Formula & Space group & System & Theory & Remark & Result & experimental value \\
\hline
Ti$_{2}$WZr$_{2}$C$_{5}$ & R3m & Hf-on-Zr substitution (site 1 of 2), 1 out of 8 & r2SCAN & - & a-axis length 3.170 angstrom; c-axis length 38.83 angstrom; average bond length at the dopant site (6 nearest neighbors) 2.289 angstrom; ΔV/V (per-atom volumes) -0.237 % & - \\
IrWZrHf & F-43m & - & PBEsol & - & atomic volume 17.4 Å³ per atom & - \\
Ge$_{3}$Sb$_{2}$SeTe$_{5}$ & Cm & neutral antisite Ge on the Te sublattice (site 1 of 5), 33-atom host supercell & r2SCAN+rVV10 & - & DOS near E$_{F}$ (about ±0.4 eV) 0.325 states/eV per atom & - \\
ZrSnO4 & I-4m2 & (100) surface, 9.9 Å film & r2SCAN & - & electron affinity χ 3.75 eV & - \\
Ga$_{6}$CuPd$_{5}$ & C2/m & - & WC & - & DOS near E$_{F}$ (about ±0.4 eV) 0.292 states/eV per atom & - \\
Cs2TlMnCl6 & Fm-3m & neutral Tl-on-Cs antisite, 40-atom cell, from the pure elements & PBEsol & - & E$_{f}$ 2.59 eV & - \\
HfBa$_{2}$O$_{4}$ (001) surface & I4/mmm & 20.0 Å thick film & r2SCAN & doubtful: the cell, or its vacuum, may be too small for this result & electron affinity χ 0.57 eV & - \\
Co2GaGe & Fm-3m & neutral Ga vacancy, 32-atom cell & r2SCAN & - & mean radial shift ⟨Δr⟩ of the defect's first neighbours (negative if inward) 0.046 angstrom; maximum host-atom displacement 0.094 angstrom & - \\
ordered InGaS$_{2.5}$Se$_{0.5}$ (100) surface & C2 & 9.3 Å thick film & LDA & doubtful: the cells may differ in a second way, such as a distortion that only some of them made, so their differences needn't come from the stated change & electron affinity χ 4.77 eV & - \\
SrLi$_{2}$AsH (100) surface & Cmcm & 8.4 Å thick film & LDA & - & ionisation energy 3.99 eV & - \\
PdIrMg$_{4}$Ge$_{2}$ & P-6m2 & - & PBEsol & - & bulk elastic modulus 97 GPa & - \\
Pd$_{14}$MnW & P4/mmm & neutral Pd vacancy (site 2 of 5), 32-atom host supercell & r2SCAN+rVV10 & - & DOS near E$_{F}$ (about ±0.4 eV) 1.004 states/eV per atom; spin polarisation in the vicinity of the Fermi level -3.86 %; total magnetic moment per cell 9.309 μ_B; largest local magnetic moment (spin contribution) 4.214 μ_B & - \\
4H-Ag & P63/mmc & - & SCAN+rVV10 & - & theoretical bandgap 0.00 eV & Ag (Fm-3m): band gap 0 eV (a metal, no gap) \\
CuAl2-type CuIn2 & I4/mcm & - & HSE06 & - & theoretical bandgap 0.00 eV & - \\
Zn$_{5}$FeSc$_{6}$ (001) surface & Immm & 6.9 Å thick film & PBEsol & - & DOS near E$_{F}$ (about ±0.2 eV) 0.868 states/eV per atom & - \\
AgBC$_{4}$N$_{4}$ & P-43m & - & mBEEF & - & theoretical widest gap in the density of states around E$_{F}$ 4.631 eV; theoretical highest occupied to lowest unoccupied eigenvalue gap 4.631 eV & - \\
Ba3AsPS8 & P3m1 & - & SG4 & doubtful: it includes the strain energy of another functional's geometry & ΔE$_{mix}$ vs. P-3m1 Ba$_{3}$P$_{2}$S$_{8}$ and P-3m1 Ba$_{3}$As$_{2}$S$_{8}$ 2.010 meV/atom & - \\
Co$_{3}$Ti & R-3m & - & PET-OMat-S (machine-learned potential) & - & atomic volume 11.5 Å³ per atom & Co3Ti (Pm-3m): volume 11.38 Å³/atom (diffraction) \\
BiCu$_{4}$P$_{10}$ & R3m & Ge-on-Bi substitution, 1 out of 4 & SOGGA & - & DOS near E$_{F}$ (about ±0.4 eV) 0.152 states/eV per atom & - \\
LaPS & Pnma & Sb-on-P substitution, 1 out of 8 & optB88-vdW & doubtful: it includes the strain energy of another functional's geometry & ΔE$_{sub}$ 0.57 eV & - \\
BaSrPt2Ga2 & P-3m1 & (11-20) surface, 6.5 Å film & HSE06 & - & DOS near E$_{F}$ (about ±0.2 eV) 0.385 states/eV per atom & - \\
AuSc$_{3}$O$_{6}$ & P-1 & - & HSE06 & - & atomic volume 11.4 Å³ per atom & - \\
Ge3C & R-3m & - & LDA & doubtful: it includes the strain energy of another functional's geometry & formation energy per atom 0.60 eV per atom & - \\
Zn$_{2}$AuZr & - & (110) surface slab, around 9 angstroms thick, outermost zinc swapped out for gallium & r2SCAN & - & work function Φ 4.20 eV & - \\